Computed values

Q: What does rSCAN give for HfZr₅N₆ in P-6m2, No. 187?
A: The calculated band-gap energy is 0.00 eV.

Q: What does PBE0@PBE give for ordered Ga₀.₅Al₁.₅O₃ in R3, No. 146?
A: The calculated band-gap energy is 7.05 eV.
Experiment gives Ga0.5Al1.5O3 (alloy, R-3c) a band gap of 7.88 eV (film, XPS energy-loss onset).

Q: What does GW (G0W0 from PBE) give for Ga2AlAs3 in P3m1 (+1.6% biaxial strain in the (0001) plane)?
A: The calculated band-gap energy is 0.86 eV.

Q: What does DFT (PBE) give for In2SiO5 in Pnma?
A: The calculated band-gap energy is 2.10 eV.